| Compound | Space group | Case | observed | Method | Remark | Result |
|---|---|---|---|---|---|---|
| RbLiCdSe<sub>2</sub> | #119 | - | - | DFT (r2SCAN) | - | ε<sub>s</sub> 10.3 |
| Cd<sub>3</sub>Mg<sub>2</sub>STe<sub>4</sub> | #160 | - | - | DFT (r2SCAN) | without LO-TO splitting | maximum zone-center phonon frequency (no LO-TO splitting) 360 cm-1 |
| Au<sub>2</sub>CdSnTe<sub>4</sub> | #121 | - | - | DFT (LDA) | - | heat of formation -0.10 eV atom⁻¹ |
| In<sub>3</sub>GaBi<sub>4</sub> | #215 | - | - | BEEF-vdW | - | near-Fermi-level density of states (DOS, window half-width ≈ 0.2 eV) 0.138 states/eV per atom |
| PbS | #129 | - | PbS (Fm-3m): highest zone-centre phonon = 65.04 cm⁻¹ (300 K, zone-centre TO phonon) | r2SCAN+rVV10 | without LO-TO splitting | maximum zone-center phonon frequency (no LO-TO splitting) 175 cm-1 |
| B2 YAg | - | - | band gap = 0 eV (B2 (CsCl type), a metal, no gap) | r2SCAN+D3(BJ) | - | computed band-gap energy 0.00 eV |
| LaAlO3 | R-3 | - | LaAlO3 (perovskite, R-3c): band gap = 5.6 eV | hybrid DFT (HSE06) | - | computed lowest direct band-gap energy E<sub>dir</sub> 5.813 eV |
| Mg<sub>2</sub>AlNbO<sub>6</sub> | #87 | - | - | DFT (PBEsol) | - | volume per atom 10.3 A^3/atom |
| CsLiTe | #187 | - | - | PBEsol+D3(BJ) | - | incompressibility 22 GPa |
| CuAgGeS<sub>2</sub>Te | #8 | - | - | DFT (r2SCAN) | - | computed band-gap energy 0.50 eV |
| LiPbBr<sub>3</sub> | #11 | - | - | r2SCAN+rVV10 | - | heat of formation -1.49 eV atom⁻¹ |
| α-Zn<sub>2</sub>V<sub>2</sub>O<sub>7</sub> | #15 | +3% biaxial strain in the (001) plane, other dimensions held | - | DFT (PBEsol) | - | lowest optical phonon frequency at Γ (imaginary shown as negative) 80.54 cm-1; mean electronic dielectric constant ε<sub>∞</sub> 4.290; isotropically averaged refractive index n(λ → ∞) 2.071 |